Q: What does PET-OMAD-S (machine-learned potential) give for Ba2BiTaO6 (space group I4/m, tetragonal) (uniaxial strain ε = +2.4% along [001]) (remark: without LO-TO splitting)?
A: The highest-frequency Γ mode without LO–TO splitting is 737 cm^-1.

Task: estimate the DFT (PBEsol) result for Li2BiNbO6 (space group P4/m, tetragonal) (8 GPa).
Answer: cell volume per atom 11.4 Å³/atom

Task: estimate the r2SCAN meta-GGA result for cubic CsMnF3 (constrained to the CsCdF3 lattice).
Answer: magnetic moment 1.00 μ_B/atom

Q: What does DFT (PBEsol) give for AgAuS (space group Fddd, orthorhombic)?
A: The ΔH_f is -0.01 eV atom⁻¹.

Q: What does HSE06 hybrid DFT give for a sheet of GeBiSbTe4 (-2% biaxial strain in its plane)?
A: The calculated energy gap is 0.73 eV.

Task: estimate the DFT (PBE) result for B1 HfC.
Answer: electronic density of states near the Fermi level (within about 0.2 eV) 0.141 states/eV per atom, G_VRH 183.9 GPa, Young's modulus (Voigt–Reuss–Hill average) 439.7 GPa, elastic tensor component C11 515.1 GPa, elastic tensor component C12 103.5 GPa and elastic tensor component C44 170.6 GPa
As measured, HfC (Fm-3m) has a shear modulus of 193 GPa (300 K), a Young's modulus of 410 GPa (reference value at or below room temperature), a C11 of 500 GPa (B1 NaCl, 298 K), a C12 of 114 GPa (B1 NaCl, 298 K) and a C44 of 180 GPa.

Q: What does MEAM (force field) give for PtCu (space group P4/mmm, tetragonal) (9 GPa)?
A: The lowest Γ-point phonon frequency excluding acoustic modes (imaginary reported as negative) is 171.4 cm^-1.

Task: estimate the DFT (PBEsol) result for ordered PbHf0.5Ti0.5O3 (space group P4mm, tetragonal).
Answer: m_h* (harmonic average over directions) 0.512 m₀

Q: What does DFT (PBE) give for BaNi2AsSb (space group I4mm, tetragonal)?
A: The electronic density of states near the Fermi level (within about 0.2 eV) is 0.699 states/eV per atom.

Q: What does MACE-MPA-0 (machine-learned potential) give for TiVGe2Si2 (space group F222, orthorhombic)?
A: The cell volume per atom is 14.4 Å³/atom.

Task: estimate the PBE+D3(BJ) result for AuScH4 (space group Cmmm, orthorhombic) (constrained to the AuGaH4 lattice).
Answer: calculated energy gap 0.00 eV

Q: What does DFT (PBE) give for Tl3BrI2 (space group P4/mmm, tetragonal)?
A: The ΔH_f is -0.77 eV atom⁻¹.